First-principles data

SevenNet-l3i5 (machine-learned potential) predicts that La$_2$NiO$_4$ (space group I4/mmm) (+4.5% [001] uniaxial strain) (remark: not the ground state) has a mean atomic volume of 13.9 Å³ per atom. As measured, unstrained La2NiO4 (I4/mmm) has a volume of 13.61 Å³/atom (diffraction).

rVV10 predicts that C$_{14}$H$_{18}$Ag$_2$Cl$_4$N$_2$ (space group C2/m) ((001)-plane biaxial strain: +1.5%) has a mean atomic volume of 11.3 Å³ per atom.

DFT-r2SCAN predicts that BiCa$_2$O$_6$Os (space group R$\bar{3}$) ((0001)-plane biaxial strain: -1%) has an onset energy of strong light absorption (abs. coeff. 10/μm) of 1.873 eV, a reflectivity at 589 nm of 23.26 %, a refractive index n (λ = 589 nm) of 2.693, a k at 589 nm of 0.630, a refractive index n (λ = 193 nm) of 1.883 and a k at 193 nm of 1.170.

MACE-MPA-0 (machine-learned potential) predicts that Fe3Sn2 (space group R-3m) (+3% biaxial strain in the (0001) plane) has an E$_{strain}$ of 14.30 meV per atom and a mean biaxial stress (tension positive) of 4.275 GPa.

MS-PBEl gives CoLu (space group Cmcm) a mean atomic volume of 18.2 Å³ per atom.

TM predicts that Al$_2$B$_6$Zn (space group P6$_3$/mmc) has a density of states within about 0.4 eV of the Fermi energy of 0.116 states/eV per atom and a configurational energy relative to the ordered P6/mmm structure containing 50% unlike pairs of 5.226 meV per atom.

DFT-PBEsol gives As$_2$CdSn (space group Pmn2$_1$) a mean atomic volume of 28.3 Å³ per atom.

DFT-r2SCAN predicts that Cs2InH5 (space group P4/mmm) has an elastic stiffness coefficient c$_{13}$ of 10.13 GPa, an elastic stiffness coefficient c$_{33}$ of 46.37 GPa, an elastic stiffness coefficient c$_{44}$ of 15.28 GPa, a Voigt-Reuss-Hill Poisson ratio ν$_{VRH}$ of 0.211, a longitudinal wave velocity of the polycrystalline aggregate of 2.988 km/s and a shear sound speed (polycrystalline) of 1.808 km/s.